| compound | space group | case | functional | result | experiment |
|---|---|---|---|---|---|
| C15 LaNi2 | Fd-3m | - | r2SCAN | λ 0.375; electronic MFP λe (T = 300 K) 4.838 nm | - |
| rock salt NaCl | - | +0.75% biaxial strain in the (001) plane | LDA | V/N 20.9 Å³ per atom | unstrained NaCl (Fm-3m): volume 22.43 Å³/atom (298 K, diffraction) |
| SiGe3O8 | Immm | - | PET-OMAD-S (machine-learned potential) | S-wave velocity of the polycrystalline material 4.942 km s⁻¹; Debye temperature from elastic constants 785.1 K | - |
| C₂NTi₂V | I4mm | - | r2SCAN | V/N 9.5 Å³ per atom | - |